First-principles data

Compound & Space group & System & Functional & Remark & Result & measured \\
\hline
PbGe3Te4 & Pm, No. 6 & - & DFT-r2SCAN & doubtful: the cells may differ in a second way, such as a distortion that only some of them made, so their differences needn't come from the stated change & onset of strong absorption (10 per μm) 1.130 eV; reflectance at 589 nm 56.09 %; refractive index at 589 nm 5.152; extinction coefficient at 589 nm 3.014; refractive index at 193 nm 0.811; extinction coefficient at 193 nm 1.921 & - \\
Hf5Pt4Au & P4/mmm, No. 123 & - & DFT-r2SCAN & - & density 16.83 g/cm³; mean distance to the nearest neighbour 2.863 Å; lattice constant a 3.352 Å; lattice constant c 16.42 Å; mean distance from the Hf site to its 12 nearest neighbours 3.024 Å & - \\
AlAsSe & P21/m, No. 11 & - & M11-L & - & electron effective mass 0.33 m_e & - \\
NiAu7 & I4/mmm, No. 139 & - & DFT-PBEsol & - & computed band gap 0.0 eV & - \\
Au2In2Sb & P3m1, No. 156 & under 1 GPa & DFT-r2SCAN & - & lattice constant a 4.442 Å; lattice constant c 7.067 Å; density 10.25 g/cm³; mean distance to the nearest neighbour 2.823 Å; shortest distance from Au to its first shell of neighbours 2.729 Å; longest distance from Au to its first shell of neighbours 2.933 Å & - \\
AuLi2 & Immm, No. 71 & - & optB88-vdW & doubtful: it relaxed to a cell whose proportions differ from the given one's by over 8% & volume 15 Å³/atom & - \\
Co2SbO6 & P-31m & - & r²SCAN-L & doubtful: it includes the strain energy of another functional's geometry & formation energy -1.3 eV/atom & - \\
C3S8 & P-1, No. 2 & - & TASK & - & computed smallest direct gap 2.082 eV & - \\
RhNiCu2Al4 & Immm, No. 71 & - & DFT-r2SCAN & - & density 6.482 g/cm³; mean distance to the nearest neighbour 2.534 Å; lattice constant a 5.861 Å; lattice constant b 5.881 Å; lattice constant c 11.79 Å & - \\
L12 PdCu3 & Pm-3m, No. 221 & uniaxial [110] strain of +1.5% & r²SCAN+rVV10 & doubtful: the k-mesh, or the interpolation on it, may be too coarse & density of states within about 0.2 eV of the Fermi level 0.358 states/eV per atom; mean Fermi velocity 7.295 10⁵ m/s & - \\
MgNbRuAl & F-43m, No. 216 & - & DFT-r2SCAN & - & volume 15 Å³/atom & - \\
ScBi3Fe2O9 & C2/m & - & DFT-PBEsol & - & lattice constant a 16.30 Å; lattice constant b 5.476 Å; lattice constant c 4.019 Å; density 8.590 g/cm³; mean distance to the nearest neighbour 2.023 Å; β of the conventional cell 91.55 ° & - \\
C4H6I2N2Zn & Cmcm, No. 63 & under 8 GPa & r²SCAN+rVV10 & - & volume 12 Å³/atom & C4H6I2N2Zn (Cmcm) at ambient pressure: volume 17.37 Å³/atom (220 K, diffraction) \\
YGe2 & I41/amd & +2% biaxial strain in the (001) plane, other dimensions held & SCAN+rVV10 & - & density of states within about 0.2 eV of the Fermi level 0.339 states/eV per atom & - \\
AgPtCu2 & P2/c, No. 13 & (001) plane strained biaxially by +2% & DFT-r2SCAN & - & density of states within about 0.2 eV of the Fermi level 0.362 states/eV per atom; energy relative to the unstrained cell 8.667 meV/atom; mean in-plane stress, positive in tension 4.691 GPa & - \\
In8NAs7 & R3, No. 146 & - & DFT-r2SCAN & - & volume 24 Å³/atom & - \\